SrSc$_{2}$HfO$_{6}$ [No. 146]
functional: hybrid DFT (HSE06)
lowest zone-center optical phonon frequency (negative if imaginary): 113.7 cm^-1

BaMoO4 [Cmcm]
functional: DFT (PBEsol)
Debye characteristic temperature from elastic data: 225.4 K
experiment: BaMoO4 (I41/a): Debye temperature 295 K (calorimetric, relaxation calorimetry at very low temperatures)

RbPtO6I [P312], -0.8% biaxial strain in the (11-20) plane
functional: DFT (r2SCAN)
low-frequency dielectric constant: 6.7

NbVN$_{2}$ [No. 26]
functional: DFT (r2SCAN)
ρ: 7.340 g/cm^3
mean distance to the closest neighbouring atom: 2.129 Å
a-axis lattice constant: 2.766 Å
length of lattice vector b: 5.695 Å
unit-cell parameter c: 4.936 Å
average nearest-neighbor distance at the 6-coordinate V site: 2.118 Å

MgLuY [No. 107], on the lattice of MgLaY
functional: DFT (r2SCAN)
mean distance to the closest neighbouring atom: 3.368 Å
average nearest-neighbor distance at the 14-coordinate Lu site: 3.702 Å

InHCl [No. 139], at 2 GPa
functional: PET-OMAD-S (machine-learned potential)
remark: without LO-TO splitting
top zone-centre optical mode: 4041 cm^-1

ScAl$_{2}$BN$_{4}$ [No. 6]
functional: DFT (r2SCAN)
ρ: 3.363 g/cm^3
mean distance to the closest neighbouring atom: 1.752 Å
a-axis lattice constant: 4.868 Å
length of lattice vector b: 3.126 Å
unit-cell parameter c: 5.379 Å
β (conventional cell): 90.23 deg

AlGa3O4F4 [P3m1]
functional: HSE06+D3(BJ)
lowest zone-center optical phonon frequency (negative if imaginary): 84.85 cm^-1

Ag$_{2}$InAlTe$_{2}$Se$_{2}$ [No. 1]
functional: DFT (PBEsol)
hole eff. mass (directional harmonic avg.): 0.162 m_e

CdLaYAl [F-43m]
functional: LAK
atomic volume: 28.2 Å³ per atom

BaSnS$_{2}$ [No. 6]
functional: DFT (PBEsol)
remark: without LO-TO splitting
top zone-centre optical mode: 289 cm^-1

SrSnTe$_{2}$ [No. 166]
functional: HSEsol
theoretical lowest direct bandgap: 1.586 eV

wurtzite BP
functional: r²SCAN+D3(BJ)
atomic volume: 11.5 Å³ per atom
experiment: BP (F-43m): volume 11.77 Å³/atom (diffraction)

ZnAl$_{2}$SnN$_{4}$ [No. 82]
functional: MACE-MPA-0+D3(BJ) (machine-learned potential)
modulus of rigidity (Hill average): 85.24 GPa
Young's modulus E in the Hill approximation: 220.6 GPa
C11: 239.9 GPa
C12: 149.1 GPa
C13: 147.4 GPa
C33: 238.4 GPa

Pd2Cd5Ag [Cmmm]
functional: PET-OMat-S (machine-learned potential)
remark: doubtful: it relaxed to a cell whose proportions differ from the given one's by over 8%; without LO-TO splitting
top zone-centre optical mode: 162 cm^-1

Na2ZnSiS2Se2 [Fmm2], +2.4% biaxial strain in the (010) plane
functional: DFT (r2SCAN)
distance from Si to its farthest first-shell neighbor: 2.287 Å
relative change in the (010) interplanar spacing: -1.073 %

GdScO3 [Pnma], -2% uniaxial strain along [001]
functional: rigid-ion Morse (force field)
remark: without LO-TO splitting
top zone-centre optical mode: 741 cm^-1
experiment: unstrained GdScO3 (Pnma): highest zone-centre phonon 669 cm⁻¹ (single crystal, polarized Raman scattering at room temperature)

B7P2N3Sb2 [R3m]
functional: PET-MAD-S 1.6 (machine-learned potential)
formation energy per atom: 0.23 eV per atom

MgBeZn$_{2}$Se$_{4}$ [No. 160]
functional: hybrid DFT (HSE06)
ρ: 4.451 g/cm^3
mean distance to the closest neighbouring atom: 2.390 Å
a-axis lattice constant: 3.973 Å
unit-cell parameter c: 39.29 Å
average nearest-neighbor distance at the 4-coordinate Se site: 2.443 Å

Cu$_{2}$HgSiSe$_{2}$Te$_{2}$ [No. 42]
functional: DFT (PBEsol)
Debye characteristic temperature from elastic data: 216.2 K

ScHfP2 [P4/mmm]
functional: DFT (r2SCAN)
(ρλ)_ab: 13.96 10⁻¹⁶ Ω m²
c-axis resistivity scaling figure of merit (ρ$_{0λ}$): 13.04 10⁻¹⁶ Ω m²

Sr$_{2}$PtH$_{4}$ [No. 139]
functional: BEEF-vdW
formation energy per atom: -0.61 eV per atom

Ag2PtF6 [R-3]
functional: PET-MAD-S 1.6 (machine-learned potential)
C44: 9.37 GPa
Poisson's ratio (Voigt–Reuss–Hill average): 0.371
longitudinal sound velocity v$_{l}$ (polycrystalline): 2.472 km/s
transverse acoustic velocity v$_{T}$ in polycrystalline form: 1.120 km/s
Debye characteristic temperature from elastic data: 154.9 K

RbHS [No. 11]
functional: SevenNet-l3i5 (machine-learned potential)
atomic volume: 27.8 Å³ per atom

ordered Ba$_{0.25}$Ca$_{0.75}$Al$_{2}$ [No. 156]
functional: DFT (r2SCAN)
atomic volume: 22.4 Å³ per atom

Ba2LaTaO6 [R-3], +1.6% uniaxial strain along [1-100]
functional: MACE-MPA-0 (machine-learned potential)
remark: without LO-TO splitting
top zone-centre optical mode: 733 cm^-1

Ba3AlO4F [I4/mcm]
functional: optB88-vdW
theoretical lowest direct bandgap: 4.061 eV

CaSnO3 [R-3], -3% uniaxial strain along [11-20]
functional: CAM-B3LYP
remark: without LO-TO splitting
top zone-centre optical mode: 653 cm^-1

Na2CdPb [F-43m]
functional: DFT (PBEsol)
atomic volume: 24.8 Å³ per atom
experiment: volume 25.22 Å³/atom (diffraction)

MnSnF$_{6}$ [No. 2]
functional: hybrid DFT (HSE06)
remark: not the ground state
net magnetization: 0.62 Bohr magnetons per atom

KCu$_{3}$O$_{2}$ [No. 164]
functional: MACE-MPA-0 (machine-learned potential)
atomic volume: 19.4 Å³ per atom

Sn$_{3}$TeSe$_{5}$ [No. 146], -0.75% biaxial strain in the (0001) plane
functional: rVV10
theoretical band gap: 0.00 eV